Simulation summary

Task: estimate the r²SCAN+D3(BJ) result for Cd3Hg2SeTe4 (Imm2).
Answer: cell volume per atom 33.4 A^3/atom

Task: estimate the DFT-PBEsol result for SrScAgSeTe2 (Cmcm).
Answer: cell volume per atom 26.1 A^3/atom

Task: estimate the OFR2 result for orthorhombic MoRu3Al2 (Cmmm, no. 65).
Answer: cell volume per atom 13.7 A^3/atom

Task: estimate the r²SCAN+D4 result for orthorhombic MgLa2 (Cmcm, no. 63).
Answer: cell volume per atom 33.5 A^3/atom

Task: estimate the DFT-PBEsol result for LaCN2F (Cmcm).
Answer: cell volume per atom 12.9 A^3/atom

Task: estimate the r²SCAN+rVV10 result for Mn3PtS8 (R-3m).
Answer: cell volume per atom 19.0 A^3/atom

Q: What does PET-OMat-S (machine-learned potential) give for orthorhombic FePd3Cu (Cmcm, no. 63)?
A: The cell volume per atom is 14.1 A^3/atom.

Task: estimate the r²SCAN+rVV10 result for tetragonal Nb2Co5Ir (I4/mmm, no. 139).
Answer: cell volume per atom 12.2 A^3/atom

Q: What does DFT-r2SCAN give for triclinic Zn3Cd3SnGe5As12 (P1, no. 1)?
A: The cell volume per atom is 24.3 A^3/atom.

Task: estimate the DFT-PBEsol result for orthorhombic CuFe2S3 (Pnma, no. 62).
Answer: cell volume per atom 14.6 A^3/atom

Q: What does DFT-PBEsol give for tetragonal ZrWAg (P4/nmm, no. 129) (remark: doubtful: the cell's symmetry or starting geometry may have kept it from a lower structure)?
A: The cell volume per atom is 18.2 A^3/atom.

Task: estimate the DFT-PBEsol result for InSO3H (P-1).
Answer: cell volume per atom 12.7 A^3/atom

Task: estimate the DFT-PBEsol result for tetragonal RuFe2Al3 (P4/mmm, no. 123).
Answer: cell volume per atom 12.1 A^3/atom

Q: What does DFT-PBEsol give for rhombohedral Sr2IrCo (R3m, no. 160)?
A: The cell volume per atom is 29.5 A^3/atom.

Q: What does PET-OMAD-S (machine-learned potential) give for orthorhombic Nb12TaMo3 (Amm2, no. 38)?
A: The cell volume per atom is 17.1 A^3/atom.

Q: What does DFT-r2SCAN give for orthorhombic TiRh3In2 (Cmmm, no. 65)?
A: The cell volume per atom is 16.0 A^3/atom.

Q: What does r²SCAN+rVV10 give for MgAg2Cu (I-4m2)?
A: The cell volume per atom is 15.7 A^3/atom.

Task: estimate the DFT-r2SCAN result for Mg3Sc4Ru (P4/mmm).
Answer: cell volume per atom 21.8 A^3/atom

Task: estimate the BEEF-vdW result for cubic RhPSe (P213, no. 198).
Answer: cell volume per atom 17.0 A^3/atom

Task: estimate the SevenNet-0 (machine-learned potential) result for tetragonal Lu2NiGa (P4/mmm, no. 123).
Answer: cell volume per atom 19.6 A^3/atom

Task: estimate the SevenNet-0 (machine-learned potential) result for monoclinic AlV3O6 (Cm, no. 8).
Answer: cell volume per atom 10.6 A^3/atom

Q: What does r²SCAN+rVV10 give for tetragonal V2MoCr (P4/mmm, no. 123)?
A: The cell volume per atom is 13.1 A^3/atom.

Task: estimate the DFT-r2SCAN result for rhombohedral CoPdPt2Se6 (R-3, no. 148).
Answer: cell volume per atom 20.4 A^3/atom

Q: What does DFT-r2SCAN give for tetragonal Sr3LaIn4 (P4/mmm, no. 123)?
A: The cell volume per atom is 32.8 A^3/atom.

Task: estimate the MACE-MPA-0 (machine-learned potential) result for trigonal BaSr2Pb2Nb4O15 (P3m1, no. 156).
Answer: cell volume per atom 14.4 A^3/atom

Task: estimate the DFT-r2SCAN result for Sr3CoRh2Ir3Ge6 (F222).
Answer: cell volume per atom 18.8 A^3/atom

Task: estimate the DFT (LDA) result for orthorhombic Mg2La4HgSn (Pmmm, no. 47).
Answer: cell volume per atom 28.9 A^3/atom

Task: estimate the DFT-r2SCAN result for MgCu3O4 (Cmmm).
Answer: cell volume per atom 9.7 A^3/atom

Q: What does DFT-PBEsol give for rhombohedral HgAl2SnO6 (R-3, no. 148)?
A: The cell volume per atom is 12.6 A^3/atom.

Q: What does DFT-PBEsol give for Zn2SiO4-I?
A: The cell volume per atom is 12.4 A^3/atom.
Measurements on it find a volume of 12.52 Å³/atom (diffraction).

Q: What does DFT-r2SCAN give for LiAgAlGaS4 (I-4)?
A: The cell volume per atom is 20.7 A^3/atom.

Task: estimate the DFT-r2SCAN result for tetragonal VRu2Ga (P42/mmc, no. 131).
Answer: cell volume per atom 13.4 A^3/atom